First-principles data

As measured, ZrNiSn (F-43m) has a smallest direct gap of 1.0 eV (half-Heusler, single crystal, optical reflectivity with Kramers-Kronig analysis).
Task: estimate the LC-ωPBE result for ZrNiSn half-Heusler (at the r²SCAN equilibrium geometry).
Answer: computed minimum vertical gap between the valence and conduction bands 5.35 eV